Formula & Symmetry & Case & Method & Remark & Result & measured \\
\hline
MgCd3Se2Te2 & Pm & neutral Te interstitial, 32-atom cell, from the pure elements & PBEsol & - & formation energy 1.46 eV & - \\
orthorhombic Mg₂SiO₄ & Pbam & neutral Si vacancy, supercell of 28 atoms & PBEsol & doubtful: the moment doesn't fit the electron count, so bands are partly filled on this k-mesh & net spin moment of the cell 1.832 μB; largest spin moment on one atom 0.385 μB & - \\
monoclinic BiSb₅Te₉ & Cm & 2D form, number of layers: 2 & r²SCAN+D4 & - & electron affinity 4.27 eV & - \\
trigonal GaAlBAs₃(112̄0) surface & P3m1 & 9.6 Å thick & revPBE & - & electron affinity 4.23 eV & - \\
Sr2GaAl2Ge & Pmm2 & - & RPBE & - & density of states within about 0.4 eV of the Fermi level 0.377 states/eV per atom & - \\
tetragonal CaHfAg₂Sn₄ & P4/mmm & neutral Ca-on-Sn antisite, 32 atoms per supercell, pure elements as reference & LDA & doubtful: it includes the strain energy of another functional's geometry & formation energy -0.58 eV & - \\
orthorhombic Ga₃P₂As(110) surface & Cmc2₁ & 3.8 Å thick & PBE & - & ionization potential 5.69 eV & - \\
rhombohedral GaSbSe₂Te & R3m & 2D form, thickness 1 layer & MACE-MPA-0+D3(BJ) (machine-learned potential) & - & cleavage energy 0.45 J/m2 & - \\
monoclinic Bi₅SbTe₉ & Cm & 2D form, thickness 1 layer & LDA & - & electron affinity 4.49 eV & - \\
hexagonal GaTe & P63/mmc & sheet, 3 layers & LDA & - & calculated band gap 0.61 eV & GaTe (P63/mmc): smallest direct gap 1.45 eV (film, optical transmission) \\
tetrarooseveltite (BiAsO₄) & - & - & PBEsol & - & lattice constant a 5.107 Å; lattice constant c 11.65 Å & a = 5.08, c = 11.7 Å (tetragonal) \\
TaMo4 & I4/m & (110) surface, 9.9 Å film & LDA & - & surface energy 3.55 J/m2 & - \\
trigonal Hg₂SSe & P3m1 & - & PBE & - & lattice constant a 4.337 Å; lattice constant c 7.104 Å & - \\
trigonal LaYO₃ & P3m1 & - & PBEsol & - & volume 14.7 Å³/atom & - \\
trigonal PtS₂ & P3̄m1 & 2D form, number of layers: 2 & r²SCAN+rVV10 & - & ionization potential 6.06 eV & - \\
trigonal WMoSeTe₃ & P3̄m1 & Bi at the Te position (site 2 of 3), substituted fraction x = 1/18 & revPBE & doubtful & net spin moment of the cell 0.194 μB; largest spin moment on one atom 0.021 μB & - \\
WMo3N4 & P-3m1 & neutral Mo vacancy (site 1 of 2), 32-atom cell, from the pure elements & PBE & - & formation energy 0.66 eV & - \\
rhombohedral B₂NP & R3m & - & LDA & doubtful: it includes the strain energy of another functional's geometry & formation energy -0.44 eV/atom & - \\
cubic Si₅Ge₃ & P4̄3m & - & PBE & - & shear modulus (Hill average) 58.94 GPa; Young's modulus (Hill average) 141.1 GPa; energy of mixing from Si and Ge in the Fd-3m structure 22.46 meV/atom; Poisson's ratio (Hill average) 0.197; Vickers hardness (empirical estimate) 8.899 GPa; longitudinal speed of sound in a polycrystal 6.739 km/s & - \\
TiSiN2O & Cm & - & PBE & - & mean distance from Ti to its 4 nearest neighbours 1.930 Å & - \\
CdHgBr₄ & - & 2D form & HSE06@PBE & - & electron affinity 4.61 eV & - \\
CuPt-ordered InGaP2 & R3m & Si substituting for P (next to 1 P), 1 in 14 & PBEsol & - & lattice constant a 3.967 Å; lattice constant c 20.11 Å; mean distance from the doped site to its nearest neighbour 2.230 Å; change in volume per atom 0.315 % & - \\
rhombohedral CdHgSTe & R3m & Se at the Te position, substituted fraction x = 1/7 & rev-vdW-DF2 & doubtful: it includes the strain energy of another functional's geometry & substitution energy -0.46 eV & - \\
rhombohedral Hg₂AsI & R3m & - & PET-OMAD-S (machine-learned potential) & - & elastic constant C44 1.99 GPa & - \\